Simulation summary

Formula & Symmetry & experiment & Method & Remark & Result \\
\hline
Al$_2$Mg$_3$O$_{12}$Si$_3$ & Ia$\bar{3}$d & volume = 9.40 Å³/atom (diffraction) & vdW-DF3-opt2 & - & volume 10 Å³/atom \\
BaF$_4$Mg & Cmc2$_1$ & bulk modulus = 60.65 GPa (orthorhombic, 293 K, adiabatic, Hill average of measured single-crystal constants, ultrasonic pulse) & HSE06, Reuss's bound, as under hydrostatic pressure & - & bulk modulus 58 GPa \\
szomolnokite (FeSO$_4$·H$_2$O) & C2/c & - & r2SCANh & in its own antiferromagnetic order & net magnetic moment 0.0 μB/atom \\
AlOCl & Pmmn & volume = 16.71 Å³/atom (diffraction) & r2SCAN & - & volume 15 Å³/atom \\